DFT results

aluminum molybdate (Al₂Mo₃O₁₂) (Pbcn, #60), gap: HSE06, wavelength: 193, period: 100, width: 30, height: 100; Meep, on r2SCAN with the gap of HSE06; WGP ER (λ = 193 nm) 27.8 dB; wire-grid polarizer transmittance at 193 nm 42 %
AgIn₂AsS₂ (Cm, #8); an optimally tuned hybrid with spin-orbit coupling; calculated band gap 1.02 eV
sulvanite-type copper tantalum sulfide; derived from AMSET without the carriers' screening of phonons (r2SCAN's bands fitted to HSE06's, with spin-orbit coupling), and from the phonons' Boltzmann equation (r2SCAN); p-type zT_max at 600 K with κ_lat extrapolated from 300 K 0.597
Sc3C2 (R-3m); r2SCAN+rVV10, from the Fermi surface; mean plasma frequency 2.03 eV
KLuZnTe₃ (Cmcm, #63), (011) facet; r2SCAN+rVV10; γ_surf 0.43 J/m²
Sr₂Ag₅Cd₅ (Pmmm, #47); r2SCAN meta-GGA; ρ_calc 7.61 g/cm3; energy above the lowest-energy combination of other phases -2 meV atom⁻¹; E_coh per atom 2.18 eV atom⁻¹; electronic DOS g(E_F) 0.42 per eV per atom
Rh2In2Sn (P-3m1); r2SCAN+rVV10, from the Fermi surface; mean plasma frequency 5.41 eV
In₂SnTe (I4̄2d, #122); HSE06 hybrid DFT; calculated band gap 0.34 eV
Mg₂GeSiN₄ (Pmn2₁, #31); r2SCAN meta-GGA; largest eigenvalue of κ_lat (r2SCAN, phonon BTE, T = 300 K) 74.98 W/mK; increase in κ_L from natural abundance to isotopically pure at 300 K in r2SCAN 8.4 %
HfGe2 (Cmcm); Ziman's formula (on r2SCAN's electron-phonon coupling, with PBEsol's spin-orbit correction); d ln ρ_e-ph/dT at T = 300 K (r2SCAN, SOC-corrected where applicable) 0.362 % per K
Ba3Mo2O9 (R-3c); r2SCAN meta-GGA; ρ_calc 6.02 g/cm3; energy above the lowest-energy combination of other phases 8 meV atom⁻¹; E_coh per atom 5.86 eV atom⁻¹
InSiSe₃ (P3̄1m, #162); vdW-DF-cx; E_f -0.48 eV atom⁻¹
pyrochlore samarium zirconate; r2SCANh (remark: 4f moments left out); magnetic moment 0.00 μ_B/atom
L21 Co₂MnGe; r2SCAN meta-GGA; intermediate-to-maximum principal plasma frequency ratio 1; solar absorptance of a flat surface 50 %; daylight transmittance at a film thickness of 10 nm 27 %; −ε_1/ε_2 at 633 nm 0.00; reflectance (633 nm) 39 %; difference in %R between polarizations (λ = 633 nm) 0 points
LaScSi₃ (Cmcm, #63); r2SCAN meta-GGA; magnetic moment 0.00 μ_B/atom
CuAl₃Sb₂Te₂ (P4̄m2, #115); r2SCAN meta-GGA; calculated band gap 1.19 eV
ScNb2B6 (P6/mmm), (11-21) surface; r2SCAN meta-GGA; γ_surf 2.53 J/m²
CuMg₂InS₄ (I4̄2m, #121); Boltzmann equation in r2SCAN; fractional contribution of intermode tunnelling to κ_ph at T = 300 K from the phonon Boltzmann equation in r2SCAN 2.15 %; max/min LTC anisotropy at 300 K (DFT-r2SCAN + BTE) 1.34; 300 K lattice thermal conductivity (LTC) in the lowest-κ direction from r2SCAN Boltzmann transport calculations 6.73 W/mK; average phonon linewidth-to-frequency ratio at 300 K from the Boltzmann transport equation with r2SCAN 2.40 %; average κ_L (r2SCAN, 300 K) 8.24 W/mK
Ca₅Sn₃H (I4/mcm, #140); r2SCAN meta-GGA; calculated band gap 0.00 eV
BeSnAsP (Cc, #9); r2SCAN meta-GGA; a-axis lattice thermal conductivity at 300 K (r2SCAN, phonon BTE) 27.69 W/mK; BTE-calculated b-direction phonon thermal conductivity κ_ph at 300 K in r2SCAN 27.49 W/mK; c-axis phonon thermal conductivity κ_ph at T = 300 K (Boltzmann transport equation, r²SCAN meta-GGA) 28.76 W/mK; phonon MFP at 50% of cumulative κ_L at 300 K from the Boltzmann transport equation with r2SCAN 460.7 nm; lattice contribution to the thermal conductivity at 300 K (directional average, single isotope per element, r2SCAN + BTE) 29.57 W/mK; four-phonon scattering fraction for heat-carrying modes at 300 K from the Boltzmann transport equation with r2SCAN 6.0 %
ZrNbPt6 (P4/mmm); DFT (PBEsol); volume per atom 15.7 Å^3/atom
KBa₂Nb₃O₉ (P3̄m1, #164), wavelength: 1000, thickness: 10; r2SCAN meta-GGA; smallest principal plasma frequency ħω_p 3.73 eV; intermediate-to-maximum principal plasma frequency ratio 1; optical transmission window width above the lowest-energy plasmon 2.34 eV; reflectance (1000 nm) 92 %; −ε_1/ε_2 at 1000 nm 8.17; perceptual lightness L* 21
BaIn₂Sb₄ (Pnma, #62), temperature: 600, bands: hse06, carriers: holes, doping: 19; strained cells' stresses (r2SCAN); P-wave modulus (AMSET input) 61 GPa
Al₆C₃N₂ (R3̄m, #166); r2SCAN meta-GGA; volume per atom 10.8 Å^3/atom [observed: volume 11.08 Å³/atom (diffraction)]
monocalcium aluminate (CaAl₂O₄) (P2₁, #4); r2SCAN+rVV10; static k value 8.6
SrSc2O2 (I4/mmm); DFT (PBEsol); bulk modulus B 44 GPa
Ba₂CdSe₃ (Pnma, #62); r2SCAN+rVV10; ρ_calc 5.56 g/cm3; energy above the lowest-energy combination of other phases -30 meV atom⁻¹; E_coh per atom 4.18 eV atom⁻¹
V₂AgN (P6₃/mmc, #194); r2SCAN meta-GGA; bulk modulus B 156 GPa
FeNi2B (Pnma); r2SCAN meta-GGA; magnetic moment 0.82 μ_B/atom
Cr₃SiB₄ (Pmmm, #47); r2SCAN meta-GGA; shear modulus 173 GPa; modulus of elasticity 429 GPa
Mg₂WO₅ (Cmcm, #63); HSE06 hybrid DFT; E_f -2.48 eV atom⁻¹
Sc₃InS₆ (C2/c, #15), temperature: 900, bands: hse06, doping: 19; Boltzmann transport with scattering in proportion to the density of states (r2SCAN's bands fitted to HSE06's, with spin-orbit coupling); thermopower at n = 10¹⁹ cm⁻³ and T = 900 K with a scattering rate proportional to the density of states -454 μV K⁻¹; S (p = 10¹⁹ cm⁻³, T = 900 K, 1/τ ∝ DOS) 441 μV K⁻¹